tetragonal TiCo5Ge4 [P4/mmm, tetragonal] | PBEsol | density of states within about 0.2 eV of the Fermi energy 0.844 states/eV per atom | electron spin polarization in an energy window around E_F -28.64 % | largest on-site spin moment 0.723 Bohr magnetons
cubic CS2 [Pa-3, cubic], biaxial ε_∥ = -0.8%, (001) plane | HSE06+D3 | density ρ 1.382 g/cm3 | average nearest-neighbor distance 1.542 angstrom | smallest first-neighbour distance of sulfur 1.542 angstrom | longest S–X distance (X = first-shell neighbor) 1.542 angstrom | strain along the (001) plane normal 1.002 %; vs experiment: unstrained CS2 (Cmce): density 1.554 g/cm³
orthorhombic Ba2ScBiSn2O9 [Cmmm, orthorhombic] | PBEsol | average volume per atom 13.7 Å³/atom
tetragonal Ta2Ru4CoNi [P4/mmm, tetragonal] | r²SCAN | average volume per atom 13.7 Å³/atom
tetragonal Hf3Rh4Ni [P4/mmm, tetragonal] | r²SCAN (remark: doubtful: the average over energy may be far from the value at the Fermi level itself, and can even change the other way) | density of states within about 0.2 eV of the Fermi energy 0.381 states/eV per atom
tetragonal IrPt [I41/amd, tetragonal] | PBEsol | bulk elastic modulus 338 GPa; vs experiment: Ir0.5Pt0.5 (fcc solid solution, Fm-3m): bulk modulus 321 GPa (300 K, synchrotron XRD in diamond anvil cell)
Ta5Al [C2/m] | HSE06 | calculated band-gap energy 0.00 eV
orthorhombic ZrRuSi [Pnma, orthorhombic] | MACE-MPA-0 (machine-learned potential) | E_form -0.93 eV/atom
triclinic SiGe3N4O2 [P1, triclinic], biaxial ε_∥ = +3%, (001) plane | GW (G0W0 from HSE06) | calculated band-gap energy 5.61 eV
monoclinic CdZn3S3Se [Cm, monoclinic] | PET-OMAD-S+D3(BJ) (machine-learned potential) | Hill shear modulus 26.18 GPa | VRH Young's modulus 70.13 GPa | Poisson's ratio (Hill) 0.340 | longitudinal sound velocity v_l (polycrystalline) 4.712 km s⁻¹ | isotropic aggregate V_S 2.322 km s⁻¹ | Debye temperature (elastic) 282.8 K
rhombohedral InAl3PSb3 [R3m, rhombohedral] | LDA | E_form -0.19 eV/atom
orthorhombic MnFe [Cmmm, orthorhombic], biaxial ε_∥ = -2.4%, (010) plane | PBEsol (remark: doubtful) | longest Mn–X distance (X = first-shell neighbor) 2.470 angstrom | strain along the (010) plane normal 2.236 %
trigonal La3TiAl2O9 [P-3m1, trigonal], biaxial ε_∥ = -3%, (11-20) plane | PBEsol | average volume per atom 10.8 Å³/atom
monoclinic Nb4Rh4As3P [Pm, monoclinic] | PET-OMat-S (machine-learned potential) | E_form -0.68 eV/atom
orthorhombic Ca2Ni2Al [Immm, orthorhombic] | r²SCAN | density of states within about 0.2 eV of the Fermi energy 0.478 states/eV per atom
Al4SnC2Se [P-6m2], on the lattice of Sc4SnC2Se | optB86b-vdW | density of states within about 0.2 eV of the Fermi energy 0.203 states/eV per atom
tetragonal NaLaTi2O6 [P4/mmm, tetragonal], biaxial ε_∥ = -1%, (100) plane | PBEsol (remark: doubtful) | effective mass of electrons 0.59 m0
tetragonal Cu2CoAl4 [P4/mmm, tetragonal] | HISS | calculated band-gap energy 0.00 eV
orthorhombic SiCoGe [Pnma, orthorhombic], -2% [010] uniaxial strain | r²SCAN | longest Co–X distance (X = first-shell neighbor) 2.573 angstrom | mean transverse strain ε_trans 0.734 %
triclinic C17H15AsO4 [P1, triclinic] | LDA (remark: doubtful: it includes the strain energy of another functional's geometry) | E_form -0.19 eV/atom
Mg3Al2P4 [C2/c], at 3 GPa | r²SCAN | 50th-percentile optical transition energy 4.969 eV
hexagonal GePBr [P63mc, hexagonal], P = 3 GPa | HSEsol | calculated direct band gap 1.404 eV
MnTcF6 [Fm-3m], spins ferromagnetic | WC | largest on-site spin moment 4.498 Bohr magnetons
monoclinic Ru4Ir3RhCo2 [C2, monoclinic] | MACE-MPA-0 (machine-learned potential) | E_form 0.06 eV/atom
Al5GaN5As [P1], +2.4% biaxial strain in the (001) plane | HSE06 | average volume per atom 12.5 Å³/atom
AgGaO2 [Pna21], +5.4% shear strain between [001] and [010] | PBEsol | calculated band-gap energy 0.19 eV; vs experiment: unstrained AgGaO2 (Pna21): band gap 2.19 eV (powder)
orthorhombic Cu2HgSnS2Te2 [Fmm2, orthorhombic] | MACE-MPA-0 (machine-learned potential) | E_form -0.21 eV/atom
tetragonal CaPt2ZnGe [P4/nmm, tetragonal] | LDA | calculated band-gap energy 0.00 eV
tetragonal Y4Ag3Zn [P4/mmm, tetragonal] | r²SCAN | average volume per atom 23.5 Å³/atom
orthorhombic KAlSTe [I212121, orthorhombic] | r²SCAN | effective mass of electrons 0.33 m0
rhombohedral As2SSe2 [R-3m, rhombohedral], P = 4 GPa | r²SCAN | calculated direct band gap 0.315 eV
Te2O2SeS [Pm], -2% biaxial strain in the (001) plane | rev-vdW-DF2 (remark: doubtful: it relaxed to a cell whose proportions differ from the given one's by over 8%) | calculated band-gap energy 1.13 eV